Ga4Al3As7 [Cm], +2.4% biaxial strain in the (100) plane, other dimensions held by LDA -> calculated bandgap energy 0.58 eV
Fe3GaB [Pm-3m, cubic] by GGA-PBEsol (remark: doubtful) -> net spin moment 0.82 Bohr magnetons per atom
CuSn3O4 [P4/mmm, tetragonal] by GGA-PBE -> D(E) averaged from about 0.2 eV below to about 0.2 eV above EF 0.216 states/eV per atom, spin polarisation of the electronic states near the Fermi level -35.92 %, largest local spin magnetic moment μ_spin 0.518 μ_B
ScNiSb [F-43m, cubic], on the lattice of LuNiSb by r²SCAN -> net spin moment 0.00 Bohr magnetons per atom
KGdSn2O6 [P4/mmm, tetragonal] by GGA-PBE -> net spin moment 0.70 Bohr magnetons per atom
SiO2 [I41/amd, tetragonal] by LDA (remark: doubtful: it includes the strain energy of another functional's geometry) -> ΔE (vs. Cm phase) 40.30 meV/atom
AgGaTe2 [C2/m], on the lattice of AuGaTe2 by r²SCAN -> D(E) averaged from about 0.2 eV below to about 0.2 eV above EF 0.473 states/eV per atom, average Fermi velocity 6.566 10⁵ m/s
GaAlO3 [R3m, rhombohedral] by GGA-PBEsol -> calculated minimum direct band gap 2.958 eV [observed: GaAlO3 (alloy, R-3c): band gap 6.45 eV (film, XPS energy-loss onset)]
vacancy-ordered double perovskite K2TiCl6 by MS2 (remark: doubtful) -> harmonic average of the effective mass of holes over crystal directions 1.439 m_0
TiVCo2Si2 [Pmn21, orthorhombic] by GGA-PBE -> a 3.622 angstrom, lattice constant b 6.034 angstrom, lattice parameter c 6.876 angstrom, ρ_calc 6.030 g/cc, mean nearest-neighbour distance 2.359 angstrom, shortest V nearest-neighbour distance 2.542 angstrom
Er6Mn23C [Fm-3m, cubic] by GGA-PBE -> a 11.99 angstrom
Al2PAs [Pm, monoclinic] by PBE0 -> calculated minimum direct band gap 2.722 eV
Y2CdS4 thiospinel, -1.5% biaxial strain in the (001) plane by GGA-PBEsol (remark: without LO-TO splitting) -> highest Γ-point phonon frequency 337 cm⁻¹
WMo7N8 [P3m1] by MACE-MPA-0 (machine-learned potential) -> V/N 9.9 Å³ per atom
InP [P-6m2] by GGA-PBEsol -> ρ_calc 5.750 g/cc, mean nearest-neighbour distance 2.767 angstrom, a 3.778 angstrom, lattice parameter c 3.407 angstrom, minimum pair distance r_min around In sites 2.767 angstrom [observed: InP (zincblende, F-43m): density 4810 kg/m³, or 4.81 g/cm³ (298 K)]
CoNi [P63/mmc, hexagonal], on the lattice of CoCu by GGA-PBEsol -> net spin moment 1.17 Bohr magnetons per atom [observed: unstrained Co0.5Ni0.5 (alloy, Fm-3m): saturation moment per atom 1.14 μB]
ScSbO4 [I41/amd, tetragonal] by r²SCAN (remark: doubtful: it includes the strain energy of another functional's geometry) -> E_f -2.33 eV per atom
CsBr2Cl [P4/mmm, tetragonal] by GGA-PBEsol (remark: doubtful) -> electron effective mass 0.25 m_0
WReS4 [P-6m2, hexagonal] by rev-vdW-DF2 -> E_f -0.67 eV per atom
ScAlO3 [C2/m], +0.8% biaxial strain in the (001) plane by GGA-PBEsol -> strain energy per atom 1.323 meV/atom, mean biaxial stress (tension positive) 2.680 GPa
Sn2PNCl2, 2D form by MACE-MPA-0 (machine-learned potential) -> E_f -0.22 eV per atom
In8N7As [Cm] by GGA-PBE -> shortest As nearest-neighbour distance 2.525 angstrom, distance from As to its farthest first-shell neighbor 2.587 angstrom
Cd4Mg4Te7Se [P3m1, trigonal] by PET-OMat-S (machine-learned potential) -> E_f -0.69 eV per atom
Au [Fm-3m] by r²SCAN -> ρ_calc 18.37 g/cc, mean nearest-neighbour distance 2.931 angstrom, a 4.145 angstrom, Au-site bond length averaged over the 12 nearest neighbours 2.931 angstrom [observed: density 19.3 g/cm³ (pure), a = 4.08 Å (fcc)]
3C-SiC [F-43m] by PET-OMAD-S+D3(BJ) (machine-learned potential) (remark: without LO-TO splitting) -> highest Γ-point phonon frequency 797 cm⁻¹ [observed: highest zone-centre phonon 797.5 cm⁻¹ (3C (zinc blende), 292 K, FTIR reflectance)]
Hf6C5 [C2/m, monoclinic] by rSCAN (remark: doubtful: it includes the strain energy of another functional's geometry) -> E_f -1.14 eV per atom
Zr2CoNiSi4 [Pm, monoclinic], -0.75% biaxial strain in the (001) plane by CHGNet 0.3.0 (machine-learned potential) -> strain energy per atom 0.747 meV/atom, mean biaxial stress (tension positive) -0.993 GPa
InAl3O6 [R3, rhombohedral] by LDA (remark: doubtful: it includes the strain energy of another functional's geometry) -> E_f -3.08 eV per atom
Pb2HfSnO6 [P4mm, tetragonal] by HSE03 -> calculated minimum direct band gap 3.714 eV
Cs3RbClI3 [R-3m, rhombohedral] by GGA-PBE -> electron effective mass 0.36 m_0
LuAgOSe [I41md] by MACE-MPA-0+D3(BJ) (machine-learned potential) -> V/N 18.1 Å³ per atom
Ti2CuAl [Cmmm, orthorhombic], +3.6% uniaxial strain along [100] by PET-OMat-S (machine-learned potential) -> V/N 15.4 Å³ per atom